First-principles data

With GFN1-xTB (tight binding), we obtain for Sn2Si7Ge [Cm] a cell volume per atom of 23.9 Å³/atom.

With GGA-PBEsol, we obtain for CuIr [P-6m2, No. 187] an elastic stiffness c13 of 157.4 GPa, an elastic stiffness c33 of 397.4 GPa, an elastic stiffness c44 of 62.17 GPa, a ν_VRH of 0.340, a polycrystalline longitudinal sound velocity of 4.919 km s⁻¹ and a transverse wave speed cT in a polycrystalline solid of 2.425 km s⁻¹.

Calculations on WMoO6 [Pm] with rev-vdW-DF2 (remark: doubtful) yield a me* of 0.73 m₀.

With GGA-PBEsol, we obtain for Cd2LiAg3 [P-3m1, No. 164] a B0 of 83 GPa.

Calculations on a neutral C vacancy (site 5 of 5) in ordered W0.8Mo0.2C [Cm, No. 8] (30-atom cell) with LAK yield a near-Fermi-level density of states (DOS, window half-width ≈ 0.4 eV) of 0.214 states/eV per atom.

With r²SCAN, we obtain for the Sn4Cu3Au (010) surface [C2/m, No. 12] (8.4 Å film) a workfunction of 4.59 eV.

With GGA-PBE, we obtain for the NiFeB2 (010) surface [Pmc2_1, No. 26] (7.8 Å film) (remark: doubtful) a workfunction of 5.15 eV.

With HSE06@PBE, we obtain for the (100) surface of Al5PAs4 [Imm2] (4.0 Å film) a calculated minimum direct band gap of 2.763 eV.

In the lab, bulk LaAlO3 (R-3c) shows a band gap of 5.6 eV (single crystal, optical measurement). Calculations on a (100)-oriented surface of LaAlO3 (lanthanum aluminium oxide) [I4/mcm, No. 140] (5.4 Å film) with GGA-PBE yield a calculated VBM–CBM gap of 3.56 eV.

With MACE-MPA-0 (machine-learned potential), we obtain for TaSiC2 [P6_3mc, No. 186] a Voigt–Reuss–Hill shear modulus of 55.68 GPa, a VRH-averaged elastic modulus E of 150.0 GPa, an elastic stiffness c11 of 267.3 GPa, an elastic stiffness c12 of 115.3 GPa, an elastic stiffness c13 of 117.5 GPa and an elastic stiffness c33 of 234.5 GPa.

With DFT-LDA, we obtain for the (100) surface of Zn5S4Te [I-4m2] (3.9 Å film) (remark: doubtful: it includes the strain energy of another functional's geometry) a surface formation energy of 0.47 J/m².

With HSEsol, we obtain for the GeSi5 (11-20) surface [P3m1, No. 156] (5.9 Å film, hydrogen-capped) an electron affinity (EA) of 3.17 eV.

Calculations on a (10-10)-oriented surface of KAlMo2O8 (potassium aluminium molybdate) [P-3m1, No. 164] (4.9 Å film) with GGA-PBE yield an ionization potential of 6.32 eV.

Calculations on ordered Ti0.5Zr0.5N [P4/mmm, No. 123] with PET-OMAD-S (machine-learned potential) yield a cell volume per atom of 10.7 Å³/atom.

Calculations on ordered Zn0.5Cd0.5Se [R3m, No. 160] with Stillinger-Weber (force field) yield a cell volume per atom of 25.1 Å³/atom.

With HSE03, we obtain for a free-standing 2D crystal of InBi2SbTe6 a calculated largest gap near EF of 0.683 eV and a calculated electronic gap between occupied and empty levels of 0.683 eV.